First-principles data

| Compound | Space group | System | Theory | Remark | Result | measured |
|---|---|---|---|---|---|---|
| Ca3BPO3 | P63/mmc | - | LDA | - | theoretical smallest direct gap 2.345 eV | - |
| SrPbSe2 | P4/mmm | - | r2SCAN | - | theoretical smallest direct gap 1.176 eV | - |
| MgZn5Se4Te2 | P31m | - | r2SCAN | - | theoretical smallest direct gap 1.865 eV | - |
| half-Heusler ZrPdSn | - | biaxially strained by +2% in the (111) plane | HSE06 | - | theoretical smallest direct gap 1.327 eV; elastic strain energy 12.49 meV atom⁻¹; mean in-plane normal stress in the tension-positive convention 4.681 GPa | - |
| CdI2-type HfSe2 | - | uniaxial [0001] strain of -0.5% | r2SCAN+D3(BJ) | - | theoretical smallest direct gap 1.772 eV | unstrained HfSe2 (1T, P-3m1): smallest direct gap = 2.02 eV (reflectivity) |
| Al3BN2P2 | P-4m2 | under 4 GPa pressure | rMGGAC | - | theoretical smallest direct gap 0.995 eV | - |
| Hg2Br3I | Cm | at 2 GPa | r2SCAN+rVV10 | - | theoretical smallest direct gap 1.654 eV | - |
| LiCa2AsO | P4/mmm | - | r2SCAN+D3(BJ) | - | theoretical smallest direct gap 0.781 eV | - |
| Mg2Cd2HgTe5 | R3m | -1.2% biaxial strain in the (0001) plane | LDA | - | theoretical smallest direct gap 0.413 eV | - |
| K4SiGeSb4 | I222 | - | ωB97X | doubtful: the k-points may have missed a band edge, or a crossing of bands | theoretical smallest direct gap 5.037 eV | - |
| MgHfIrTl | F-43m | at the lattice parameters of MgHfIrAl | HSE06 | - | theoretical smallest direct gap 1.876 eV | - |
| KLiRbIrH6 | F-43m | - | r2SCAN | - | theoretical smallest direct gap 4.036 eV | - |
| NaMgAs | F-43m | - | HSE06 | - | theoretical smallest direct gap 1.714 eV | - |
| AlBP2 | R3m | uniaxial [0001] strain of -1% | HSE06 | - | theoretical smallest direct gap 2.378 eV | - |
| GaN | - | - | GLLB-SC | - | theoretical smallest direct gap 3.163 eV | band gap = 3.5 eV (2H, 2 K, gap at Gamma) |
| MgHgZn3S5 | R3m | - | PBEsol | - | theoretical smallest direct gap 0.943 eV | - |